Compound & Symmetry & System & Theory & Remark & Result & expt. \\
\hline
monoclinic hafnium oxide & #14 & - & PBEsol & - & structural energy difference relative to the Pca21 form -20.36 meV/atom & - \\
AlTaW4 & Cmmm & - & PBEsol & without LO-TO splitting & highest optical phonon frequency at Γ 309 cm-1 & - \\
Mg2BiSbO6 & #148 & - & r2SCAN+rVV10 & - & effective mass of electrons 0.80 m_e & - \\
2H-tungsten disulfide & - & (0001) in-plane biaxial strain of -0.75% & MACE-MPA-0+D3(BJ) (machine-learned potential) & - & atomic volume 17.7 Å^3/atom & unstrained WS2 (P63/mmc): volume 17.68 Å³/atom (diffraction) \\
NaZrO3 & C2/m & - & PBEsol & - & atomic volume 13.2 Å^3/atom & - \\
CaZn3O4 & Amm2 & - & r²SCAN & doubtful & directionally averaged hole effective mass (harmonic mean) 0.844 m_e & - \\
barium strontium telluride BaSr3Te4 & #123 & - & r²SCAN & - & calculated smallest valence-to-conduction band gap at the same k-point 2.064 eV & - \\
GdGeO & #12 & - & r²SCAN & doubtful & effective mass of electrons 0.76 m_e & - \\
Ru-Rh compound Ru7Rh & #187 & - & vdW-DF2 & - & D(E) averaged from about 0.2 eV below to about 0.2 eV above E_F 1.017 states/eV per atom & - \\
CaTlSbBr2Cl4 & C2 & - & r²SCAN & - & lowest optical-branch frequency at the BZ center (negative for an imaginary mode) 22.84 cm-1; ε_∞ (isotropic average) 3.522; static refractive index n(0) averaged over directions 1.877 & - \\
Co4Si & I4/m & -0.5% uniaxial strain along [001] & r²SCAN & - & lowest optical-branch frequency at the BZ center (negative for an imaginary mode) 181.2 cm-1 & - \\
MgZnGeSeS3 & #1 & - & PBEsol & - & static relative permittivity 9.2 & - \\